At the r2SCAN level, Ir4Rh in I4/m shows a modulus of rigidity (G) of 224 GPa and a Young's modulus of elasticity of 556 GPa. At the r2SCAN+rVV10 level, AlIn2N3 in I-4m2 shows a modulus of rigidity (G) of 71 GPa and a Young's modulus of elasticity of 187 GPa. According to r2SCAN+rVV10, AlLi4CsAs2S in Ibam has a modulus of rigidity (G) of 27 GPa and a Young's modulus of elasticity of 64 GPa. According to r2SCAN, Nb2AgO6 in Pbcn has a modulus of rigidity (G) of 54 GPa and a Young's modulus of elasticity of 141 GPa. According to r2SCAN, CsUV3O11 in P-1 has a modulus of rigidity (G) of 28 GPa and a Young's modulus of elasticity of 74 GPa. At the r2SCAN level, Pt7Mg4Pr23 in P63mc shows a modulus of rigidity (G) of 19 GPa and a Young's modulus of elasticity of 52 GPa. According to r2SCAN, Sc4TeS2 in Cmcm has a modulus of rigidity (G) of 35 GPa and a Young's modulus of elasticity of 93 GPa. At the r2SCAN level, BaIr2O6 in P-31m shows a modulus of rigidity (G) of 33 GPa and a Young's modulus of elasticity of 90 GPa. At the r2SCAN level, Cu2BaTe2 in Pnma shows a modulus of rigidity (G) of 22 GPa and a Young's modulus of elasticity of 59 GPa. According to r2SCAN, AlZnON in Pmc21 has a modulus of rigidity (G) of 79 GPa and a Young's modulus of elasticity of 206 GPa. At the r2SCAN level, Al2PtRu3Zr2Ba in P4/nmm shows a modulus of rigidity (G) of 42 GPa and a Young's modulus of elasticity of 102 GPa. At the r2SCAN level, Mo2Ti3Pt2N4 in P-3m1 shows a modulus of rigidity (G) of 96 GPa and a Young's modulus of elasticity of 258 GPa. According to r2SCAN+rVV10, Na5O2(OH) in Cmc21 has a modulus of rigidity (G) of 19 GPa and a Young's modulus of elasticity of 50 GPa. According to r2SCAN, Er6MgGe2S14 in P3 has a modulus of rigidity (G) of 35 GPa and a Young's modulus of elasticity of 90 GPa. According to r2SCAN, C40 NbSi2 in P6222 has a modulus of rigidity (G) of 152 GPa and a Young's modulus of elasticity of 357 GPa. Measurements on it find a shear modulus of 153.2 GPa (single crystal, resonant ultrasound spectroscopy) and a Young's modulus of 362.8 GPa. According to r2SCAN, AlGa3Ni3 in I41/acd has a modulus of rigidity (G) of 78 GPa and a Young's modulus of elasticity of 201 GPa.